nickel gallium oxide Ni2GaO4 (Fd-3m, no. 227); r2SCAN; formation energy -1.48 eV per atom
α-V2O5 (Pmmn); r2SCAN (remark: without LO-TO splitting); highest zone-center phonon frequency 1054 cm⁻¹ [experimental value: highest zone-centre phonon 992 cm⁻¹ (Raman spectroscopy)]
In2Ag2Te3Se (C2, no. 5); r2SCAN's bands fitted to HSE06's (with spin-orbit coupling); band gap of the bands used, in HSE06 with spin-orbit coupling 0.79 eV
lithium aluminum telluride LiAlTe2 (I-42d, no. 122); r2SCAN with independent particles and HSE06's gap, at long wavelengths; long-wave birefringence by independent particles 0.012; long-wave refractive index by independent particles 2.40